chalcopyrite CdSnAs2 by HSE06 hybrid DFT => computed maximum gap around the Fermi energy 0.202 eV, computed gap between the highest occupied and lowest unoccupied levels 0.202 eV [measured: band gap 0.26 eV]
Tl2ZrBr6 (space group C2/m), (110) surface, 11.9 Å film by optB88-vdW (remark: doubtful: the cells may differ in a second way, such as a distortion that only some of them made, so their differences needn't come from the stated change) => surface formation energy 0.17 J m-2
ScHfZnIn (space group P4mm), (110) surface, 8.9 Å film by r2SCAN meta-GGA => electronic DOS in a window of about ±0.2 eV centered on the Fermi energy 0.887 states/eV per atom
In2Al2P3As (space group P3m1), Si dopant on an Al site (next to 1 As and 3 P), 1/8 substitution by DD-r2SCANH => computed gap between the highest occupied and lowest unoccupied levels 0.000 eV
InGaPAs (space group R3m) by HSE06 hybrid DFT => computed maximum gap around the Fermi energy 0.864 eV, computed gap between the highest occupied and lowest unoccupied levels 0.864 eV
MgCu2O3 (space group Pmmn), Ir dopant on a Mg site, 1/8 substitution by r2SCAN meta-GGA => a-axis length 4.042 Å, b 9.426 Å, c-axis lattice parameter 3.172 Å, avg. dopant–NN distance (6 neighbors) 2.066 Å, change in cell volume per atom 1.134 %
LuPdAu3 (space group Cm) by HSE06 hybrid DFT (remark: doubtful: it includes the strain energy of another functional's geometry) => formation enthalpy -0.69 eV/atom
LiI (space group Fm-3m), Se dopant on an I site, 1/27 substitution by DFT-LDA => net spin magnetic moment per cell 1.002 μB, largest on-site spin moment 0.208 μB
ZrPd14Sn (space group P4/mmm), neutral O interstitial, supercell size: 32 atoms, reference: pure elements by r2SCAN meta-GGA => formation energy -0.16 eV
M-YTaO4 (space group C2/c), Ce substituting for Y, 1 in 4 by HSE06 hybrid DFT => computed maximum gap around the Fermi energy 3.103 eV, computed gap between the highest occupied and lowest unoccupied levels 2.311 eV, net spin magnetic moment per cell 1 μB, largest on-site spin moment 0.963 μB [measured: undoped YTaO4 (C2/c): band gap 5.0 eV (transmittance)]
Zr2Nb2Pd (space group I4/mmm), neutral Zr on the Pd site, simulation box of 25 atoms by mBEEF => electronic DOS in a window of about ±0.4 eV centered on the Fermi energy 1.052 states/eV per atom
Sr2Ag6Sn (space group P-3m1), (10-10)-oriented surface, 10.3 Å thick film by PET-MAD-S 1.6 (machine-learned potential) => surface formation energy 0.72 J m-2
Fr2Tl3I5 (space group C2/m), (0 1 0)-oriented surface, 10.1 Å thick film by HSE06 hybrid DFT => electron affinity χ 1.61 eV
Heusler MnPd2In, Fe dopant on a Mn site, 1/8 substitution by r2SCAN meta-GGA => net spin magnetic moment per cell 34.31 μB, largest on-site spin moment 4.299 μB
Ta3AlC2 (space group P6_3/mmc), Mg dopant on an Al site, 1/8 substitution by DFT (PBEsol) => energy of substitution 0.93 eV
Ca2AuO2Br (space group R-3m), (11-20)-oriented surface, 7.5 Å thick film by HSE06 hybrid DFT => electron affinity χ 1.53 eV